BaNi2Sn2O7 [I4/mmm] / AM05 (remark: not the ground state) / density of states within about 0.4 eV of the Fermi level: 0.269 states/eV per atom / spin polarisation near the Fermi level: -23.40 % / largest spin moment on one atom: 1.445 μB
CN [Pnnm] / optB88-vdW (remark: without LO-TO splitting) / highest zone-center phonon frequency: 1304 cm-1; vs experiment: CN (Pbca): highest zone-centre phonon 2340 cm⁻¹ (20 K, Raman spectroscopy)